Task: estimate the r²SCAN result for the lithium calcium antimonide LiCaSb [Pnma].
Answer: atomic volume 24.6 Å3/atom

Experimentally, GaSe (P63/mmc) has a volume of 24.13 Å³/atom (diffraction).
Q: What does GGA-PBE give for gallium monoselenide (GaSe) [Pnnm]?
A: The atomic volume is 27.4 Å3/atom.

Task: estimate the r²SCAN result for the protactinium nickel silicide PaNiSi [I41md].
Answer: atomic volume 17.6 Å3/atom

Task: estimate the r²SCAN+D4 result for Ge5Sb2Te5 [Pm].
Answer: atomic volume 28.4 Å3/atom

Task: estimate the r²SCAN+rVV10 result for the cesium ytterbium bromide CsYbBr3 [Pnma].
Answer: atomic volume 35.8 Å3/atom

In the lab, Li2Pt (P6/mmm) shows a volume of 13.46 Å³/atom (diffraction).
Task: estimate the HSE result for intermetallic Li2Pt [P6/mmm].
Answer: atomic volume 13.4 Å3/atom

Q: What does r²SCAN give for LiAc2Si2O7 [P-421m]?
A: The atomic volume is 14.4 Å3/atom.

Q: What does r²SCAN give for Ca7Y2O10 [P-1]?
A: The atomic volume is 14.5 Å3/atom.

Q: What does r²SCAN give for half-Heusler ZrRhSb?
A: The atomic volume is 20.8 Å3/atom.

Task: estimate the r²SCAN result for the vanadium molybdenum phosphide VMo2P [P42/mmc].
Answer: atomic volume 13.6 Å3/atom

Experiment gives VO(PO4) (Pnma) a volume of 11.87 Å³/atom (diffraction).
Q: What does r²SCAN+rVV10 give for oxovanadium(V) phosphate (VO(PO4)) [P4/n]?
A: The atomic volume is 11.3 Å3/atom.

Q: What does r²SCAN+U+rVV10 give for Rb2CuFeCl6 [Fm-3m]?
A: The atomic volume is 23.4 Å3/atom.

Task: estimate the rev-vdW-DF2 result for S3O4Cl4 [P1].
Answer: atomic volume 24.3 Å3/atom

Task: estimate the r²SCAN+U result for the cesium iron titanium oxide CsFeTiO4 [F-43m].
Answer: atomic volume 21.6 Å3/atom

Task: estimate the r²SCAN result for the barium strontium sulfide BaSr3S4 [I4/mmm].
Answer: atomic volume 29.1 Å3/atom

Task: estimate the r²SCAN result for intermetallic Co6Zn [R-3].
Answer: atomic volume 11.1 Å3/atom